We ran CHGNet 0.3.0 (machine-learned potential) on δ-AuSn (-2% biaxial strain in the (0001) plane) and found that its atomic volume is 23.8 Å³/atom. When unstrained AuSn (P63/mmc) is measured, the volume is 22.35 Å³/atom (diffraction). We ran PBEsol on KMgAsO4 (space group I-4) and found that its atomic volume is 17.6 Å³/atom. When AgPd7Al8 (space group Cm) is calculated with PBEsol, the atomic volume is 15.3 Å³/atom. When carbon ditelluride (space group Pnma) is calculated with HSE06+D3, the atomic volume is 38.2 Å³/atom. When Cu2CdGeSe4 (space group Aem2) is calculated with SevenNet-l3i5 (machine-learned potential), the atomic volume is 23.9 Å³/atom. We ran rSCAN on PdTe (space group Fm-3m) and found that its atomic volume is 21.6 Å³/atom. In experiments on PdTe (P63/mmc), the volume is 21.17 Å³/atom (diffraction). When Ge3Si6C (space group R3m) is calculated with PET-OMAD-S (machine-learned potential), the atomic volume is 18.6 Å³/atom. When Li2UO4 (space group I4/mmm) is calculated with PBEsol, the atomic volume is 13.8 Å³/atom. Experimentally, Li2UO4 (Pnma) has a volume of 11.73 Å³/atom (diffraction). We ran PET-OMat-S (machine-learned potential) on Zr2PbP (space group P6_3/mmc) and found that its atomic volume is 21.9 Å³/atom. When Ca2GdIn9 (space group I4/mmm) is calculated with SevenNet-l3i5 (machine-learned potential), the atomic volume is 26.1 Å³/atom. We ran PET-OMat-S (machine-learned potential) on Sc2RuCu (space group Fm-3m) and found that its atomic volume is 16.8 Å³/atom. When NaYbO2 (space group R-3m) is calculated with MACE-MPA-0 (machine-learned potential), the atomic volume is 14.5 Å³/atom. When ordered Na3OCl0.5Br0.5 (space group Cmmm) is calculated with MACE-MPA-0 (machine-learned potential) (remark: doubtful), the atomic volume is 20.0 Å³/atom. We ran r2SCAN+D3(BJ) on C9H6FeO8 (space group P-1) (at 0.5 GPa) and found that its atomic volume is 11.0 Å³/atom. Measurements on C9H6FeO8 (P-1) at ambient pressure find a volume of 11.81 Å³/atom (100 K, diffraction). We ran HSE06+D3(BJ) on CH6F6N3As (space group R-3m) (at 1.5 GPa) and found that its atomic volume is 9.1 Å³/atom. We ran SCAN on ordered SnS0.25Se0.75 (space group C2/m) (-1.6% uniaxial strain along [001]) and found that its atomic volume is 26.2 Å³/atom.